HISS predicts that TaNb2P3 (space group Imm2, #44) has a cell volume per atom of 15.5 A^3/atom.
Experiment gives ScSi2 (P6/mmm) a volume of 15.02 Å³/atom (diffraction). PET-OMAD-S (machine-learned potential) gives ScSi2 (space group Cmcm, #63) a cell volume per atom of 16.2 A^3/atom.
SOGGA gives Cd2MnO3 (space group P6_3mc, #186) (remark: not the ground state) a cell volume per atom of 14.9 A^3/atom.
PBEsol predicts that Li6PN (space group P-3m1, #164) ((2,2) superlattice) has a cell volume per atom of 11.6 A^3/atom.